Simulation summary

HISS gives Au4 Ca3 Nb1 [P4/mmm] a V/N of 22.1 Å³/atom.
MACE-MPA-0 (machine-learned potential) predicts that La4Ga2O [I4/mmm] has a V/N of 27.3 Å³/atom.
GGA-PBEsol predicts that CrAu2 [Pnma] (at 12 GPa) has a V/N of 15.0 Å³/atom.
rVV10 gives C$_{32}$H$_{30}$O$_8$S$_2$ [P-1] a V/N of 9.5 Å³/atom. Experiment gives it a volume of 9.78 Å³/atom (100 K, diffraction).
GGA-PBEsol gives Mn8 Nb1 Ni3 [P3m1] a V/N of 11.2 Å³/atom.
r²SCAN gives Sc6NiPt3Cu6 [P-6] a V/N of 16.8 Å³/atom.
r²SCAN predicts that F6 Hf1 Li2 [P-31m] (at a pressure of 3 GPa) has a V/N of 10.4 Å³/atom. Experiment gives F6 Hf1 Li2 (P-31m) at ambient pressure a volume of 11.06 Å³/atom (293 K, diffraction).
rVV10 gives C$_6$H$_6$S$_6$ [P2$_1$/c] (at a pressure of 3 GPa) a V/N of 11.8 Å³/atom. In experiments on C6H6S6 (P21/c) at ambient pressure, the volume is 14.51 Å³/atom (293 K, diffraction).
PBEsol+D3 predicts that Au1 Ba2 Bi2 Cu1 [P-6m2] (at a pressure of 6 GPa) has a V/N of 26.7 Å³/atom.
r2SCAN+rVV10 predicts that C$_3$H$_3$N$_7$S$_3$ [P-1] has a V/N of 13.3 Å³/atom.
GGA-PBEsol predicts that Cs2MgSnS4 [I-42m] has a V/N of 28.9 Å³/atom.
GGA-PBEsol predicts that Nb2Mo3 [C2/m] has a V/N of 16.1 Å³/atom.
SevenNet-l3i5 (machine-learned potential) predicts that double perovskite Sr$_2$AlTaO$_6$ [Fm-3m] (uniaxial [110] strain of -1%) has a V/N of 12.1 Å³/atom.
HSE06+D3 predicts that S2 Se4 Sn2 Zr1 [Cm] has a V/N of 25.7 Å³/atom.
GGA-PBEsol gives Co2 Ni1 Si3 Ti3 [Cm] (+0.75% isotropic strain within the (001) plane) a V/N of 14.2 Å³/atom.
r²SCAN gives ordered Sn$_{0.125}$Ge$_{0.875}$ [P-4m2] a V/N of 24.3 Å³/atom.
GGA-PBEsol predicts that Ag1 Al2 Ba1 [R-3m] has a V/N of 26.0 Å³/atom.
vdW-DF predicts that Sb3 Se4 [R-3m] has a V/N of 30.4 Å³/atom.
SOGGA11 predicts that Mg7 Sn1 [Fm-3m] (+2% isotropic strain within the (001) plane) has a V/N of 24.8 Å³/atom.
r²SCAN predicts that GaSe2 [P1] has a V/N of 26.0 Å³/atom.
r²SCAN gives Al5 Ni4 [I4/mmm] a V/N of 12.4 Å³/atom.
GGA-PBEsol predicts that Cd1 Pd2 Pt5 [I4/mmm] has a V/N of 15.2 Å³/atom.
HSE06 predicts that SC16 GaAs [Pa-3] (+1.6% isotropic strain within the (001) plane) has a V/N of 21.6 Å³/atom. As measured, unstrained GaAs (F-43m) has a volume of 22.59 Å³/atom (diffraction).
MACE-MPA-0 (machine-learned potential) gives C1 Cr2 Ni2 [R-3m] a V/N of 10.3 Å³/atom.